Computed values

* Pd7Cd [Fm-3m], -1.2% uniaxial strain along [110]: GFN1-xTB (tight binding) V/N 16 Å³/atom
* Zr8CoNi3 [P422]: EAM (force field) V/N 18 Å³/atom
* Ag4CuAu3Bi4 [I-42m]: HISS V/N 22 Å³/atom
* AgCoS2 [C2/m]: DFT (PBEsol) (remark: doubtful: it relaxed to a cell whose proportions differ from the given one's by over 8%) V/N 17 Å³/atom
* LiNO3 [R-3c]: DFT (PBEsol) V/N 9 Å³/atom
* TaRh3 [R-3m]: PET-OMat-S (machine-learned potential) V/N 15 Å³/atom [expt.: TaRh3 (Pm-3m): volume 14.38 Å³/atom (diffraction)]
* Y3PSe2 [P-3m1]: vdW-DF3-opt2 V/N 23 Å³/atom
* MgZn3Se4 [Pm]: PET-OMat-S (machine-learned potential) V/N 24 Å³/atom
* MgSnF6 [R-3]: PET-MAD-S 1.6 (machine-learned potential) V/N 11 Å³/atom
* BeHgZn3S3Te2 [Cm]: DFT (r2SCAN) V/N 23 Å³/atom
* MoB [I4_1/amd]: DFT (PBEsol) V/N 10 Å³/atom [expt.: volume 10.23 Å³/atom (diffraction)]
* ordered Ge0.25Si0.75 [P-6m2], -1% biaxial strain in the (0001) plane: PET-MAD-S 1.6 (machine-learned potential) V/N 20 Å³/atom
* 1T-HfS2 [P-3m1]: rev-vdW-DF2 V/N 22 Å³/atom
* Al6P5Sb [P3m1]: TPSS V/N 22 Å³/atom
* ordered In0.2Ga0.8Sb [R3m], at 3 GPa: HSE12s V/N 29 Å³/atom
* BiSbGeO5 [Cm], +0.8% uniaxial strain along [001]: r²SCAN+SOC V/N 15 Å³/atom
* InGaBAlP4 [Pm], -2.4% uniaxial strain along [001]: DFT-LDA V/N 18 Å³/atom
* InGaAlBN4 [I-4]: DFT (PBEsol) V/N 10 Å³/atom
* Ga3AlN3As [Pm]: SevenNet-0 (machine-learned potential) V/N 14 Å³/atom
* WCoCuAl [P4mm]: DFT (PBEsol) V/N 13 Å³/atom
* h-BN [P6_3/mmc]: r²SCAN+rVV10 V/N 9 Å³/atom [expt.: volume 9.04 Å³/atom (diffraction)]
* double perovskite Ba2ScTaO6: hybrid DFT (HSE06) V/N 14 Å³/atom
* AgCu8 [I4/mmm], +0.8% biaxial strain in the (001) plane: EAM (force field) V/N 13 Å³/atom
* LaYGe2 [Amm2]: DFT-LDA V/N 24 Å³/atom
* InPbTe [R-3m]: DFT-LDA V/N 35 Å³/atom
* Zr2Co2BiSb [P-4m2], 1 + 1 superlattice: PBEsol+U V/N 18 Å³/atom
* IrCd2 [Fm-3m]: vdW-DF-C09 V/N 21 Å³/atom
* LuAgCuZn3 [Amm2]: PET-MAD-S 1.6 (machine-learned potential) V/N 16 Å³/atom
* WRu2VC4 [Pmm2]: SevenNet-l3i5 (machine-learned potential) V/N 10 Å³/atom
* GeSi2 [P-3m1], -1.5% biaxial strain in the (0001) plane: GFN1-xTB (tight binding) V/N 22 Å³/atom
* Mg3FeO4 [Pm-3m]: DFT (PBEsol) (remark: not the ground state) V/N 9 Å³/atom
* Sc2Te3 [R-3c]: r²SCAN+D3(BJ) V/N 30 Å³/atom [expt.: Sc2Te3 (Fddd): volume 29.41 Å³/atom (298 K, diffraction)]